Calculated properties

MnScCsCl₆ (P312) | DFT (PBEsol) | ΔEf: -1.83 eV atom⁻¹
Mo₂BGa (P6₃/mmc) | SG4 | ΔEf: -0.29 eV atom⁻¹
AlMgBa (I4/mmm) | HSE06 hybrid DFT | ΔEf: -0.15 eV atom⁻¹
Ge5SSe2Te2 (I4mm) | DFT (PBEsol) | ΔEf: -0.15 eV atom⁻¹
MgAgSr₂ (Amm2) | TPSS (remark: doubtful: it includes the strain energy of another functional's geometry) | ΔEf: -0.11 eV atom⁻¹
Be₂ZnMgSe₄ (I4̄) | r2SCAN+D3(BJ)-ATM | ΔEf: -1.01 eV atom⁻¹
TaNbCN (P-3m1) | PET-MAD-S 1.6 (machine-learned potential) | ΔEf: -0.71 eV atom⁻¹
NiGe₃Se₂Te₂ (Cm) | DFT (PBEsol) | ΔEf: -0.10 eV atom⁻¹
GaAlIn₂Se₄ (Cm) | rSCAN (remark: doubtful: it includes the strain energy of another functional's geometry) | ΔEf: -0.69 eV atom⁻¹
Ca4PdZn (P4/mmm) | SG4 | ΔEf: -0.26 eV atom⁻¹
Ge₂PtS₆ (C2/m) | OFR2 (remark: doubtful: it includes the strain energy of another functional's geometry) | ΔEf: -0.39 eV atom⁻¹
AlCuPtNb (F4̄3m) | DFT (PBEsol) | ΔEf: -0.43 eV atom⁻¹
Mg3Zn2S5 (I-4m2) | DFT (PBEsol) | ΔEf: -1.16 eV atom⁻¹
VOCl (vanadium(III) oxide chloride) (C2/m) | rVV10 | ΔEf: -1.90 eV atom⁻¹ [experiment: VOCl (Pmmn): formation enthalpy = -607 kJ/mol (298.15 K)]
Ru2AgCu5 (P4/mmm) | DFT (PBEsol) | ΔEf: 0.29 eV atom⁻¹
XA-type CoFe₂Si | HSE06 hybrid DFT (remark: doubtful) | ΔEf: -0.23 eV atom⁻¹
Rh₂W₃Ta (Cmmm) | DFT-LDA (remark: doubtful: it includes the strain energy of another functional's geometry) | ΔEf: -0.11 eV atom⁻¹
Bi₂SrS₄ (Cmcm) | PET-OMat-S (machine-learned potential) | ΔEf: -0.86 eV atom⁻¹
PtRu₃Gd₂ (R3̄m) | r2SCAN meta-GGA (remark: doubtful) | ΔEf: -0.52 eV atom⁻¹
Ge₃Si₁₁ (I4̄m2) | HSE06 hybrid DFT (remark: doubtful: it includes the strain energy of another functional's geometry) | ΔEf: 0.01 eV atom⁻¹
CdZn₃As₄O₁₄ (P1) | DFT (PBEsol) | ΔEf: -1.33 eV atom⁻¹
SnGe7 (P3m1) | PET-MAD-S 1.6 (machine-learned potential) | ΔEf: 0.04 eV atom⁻¹
Al₂Ir₃Ta (P4/mmm) | DFT (PBEsol) | ΔEf: -0.86 eV atom⁻¹
CaTiO3 (R-3) | DFT-LDA | ΔEf: -3.48 eV atom⁻¹ [experiment: CaTiO3 (Pnma): formation enthalpy = -1661 kJ/mol (298 K, Kubaschewski's thermochemical tables)]